First-principles data

Task: estimate the SevenNet-l3i5 (machine-learned potential) result for B2 NiTi (under 16 GPa).
Answer: volume 12.5 Å³ per atom
Experimentally, NiTi (P21/m) at ambient pressure has a volume of 13.69 Å³/atom (diffraction).